Computed values

Task: estimate the PBEsol+D3(BJ) result for monoclinic As3Ga2In2Sb (Pm) (+2% (001) biaxial strain).
Answer: V/N 27 Å3/atom

Q: What does SevenNet-0 (machine-learned potential) give for titanium(IV) oxide-B?
A: The V/N is 12 Å3/atom.
Experiment gives TiO2 (P42/mnm) a volume of 10.41 Å³/atom (diffraction).

Task: estimate the optB86b-vdW result for hexagonal STeTi (P-6m2).
Answer: V/N 22 Å3/atom

Task: estimate the SevenNet-l3i5+D3(BJ) (machine-learned potential) result for monoclinic Al2GaIn3Sb6 (Cm) (+1.2% strain applied along the [100] axis).
Answer: V/N 32 Å3/atom

Q: What does DFT-PBE give for orthorhombic silicon(IV) oxide (SiO2) (Fddd)?
A: The V/N is 14 Å3/atom.
Measurements on SiO2 (P3121) find a volume of 12.58 Å³/atom (diffraction).

Q: What does PET-OMAD-S (machine-learned potential) give for InGa2Al2As5 (Cm) (+2% biaxial strain in the (001) plane)?
A: The V/N is 24 Å3/atom.

Q: What does PET-OMat-S (machine-learned potential) give for monoclinic MgS3Zn2 (Cc)?
A: The V/N is 21 Å3/atom.

Task: estimate the DFT-r2SCAN result for tetragonal BiCuS4Zn (I-4) (at 0.5 GPa).
Answer: V/N 22 Å3/atom

Task: estimate the PET-OMat-S+D3(BJ) (machine-learned potential) result for hexagonal GaInO6Y2 (P-6m2) (+2% strain applied along the [1-100] axis).
Answer: V/N 13 Å3/atom

Q: What does DFT-PBEsol give for SnSi2O6 (C222)?
A: The V/N is 16 Å3/atom.

Task: estimate the DFT-r2SCAN result for trigonal tricalcium diphosphide (Ca3P2) (P-3m1).
Answer: V/N 27 Å3/atom

Q: What does DFT-PBEsol give for BaCaCr2O6 (P4/mmm) (-3% biaxial strain in the (001) plane) (remark: not the ground state)?
A: The V/N is 11 Å3/atom.

Q: What does PET-OMat-S (machine-learned potential) give for rhombohedral As3Ga4P (R3m)?
A: The V/N is 23 Å3/atom.

Q: What does RPBE give for trigonal BeSeTeZn (P3m1)?
A: The V/N is 24 Å3/atom.

Q: What does PBE+D3(BJ) give for AlB7N8 (Cm) (at 1 GPa)?
A: The V/N is 9 Å3/atom.

Task: estimate the DFT-PBEsol result for tetragonal Al2InN4Sc (P4/mmm).
Answer: V/N 10 Å3/atom

Task: estimate the MEAM (force field) result for cubic wolfram (W) (Fm-3m).
Answer: V/N 16 Å3/atom
In the lab, W (Im-3m) shows a volume of 15.85 Å³/atom (298 K, diffraction).

Task: estimate the revPBE+D3 result for orthorhombic Cd2SeTe4Zn3 (Imm2).
Answer: V/N 29 Å3/atom

Q: What does DFT-r2SCAN give for full-Heusler TaFe2Al (Fm-3m)?
A: The V/N is 13 Å3/atom.

Q: What does PBE+U give for orthorhombic Co2Na3O4 (Cmcm)?
A: The V/N is 13 Å3/atom.

Q: What does AM05 give for monoclinic CHf3N2 (C2/m) (-3% (001) biaxial strain)?
A: The V/N is 11 Å3/atom.

Q: What does DFT-r2SCAN give for trigonal GeO4Sn (P321)?
A: The V/N is 20 Å3/atom.

Q: What does PET-OMat-S (machine-learned potential) give for SnPb5Si2 (P3m1)?
A: The V/N is 36 Å3/atom.

Q: What does PET-MAD-S 1.6 (machine-learned potential) give for monoclinic Cd3Se4Zn (Pm)?
A: The V/N is 27 Å3/atom.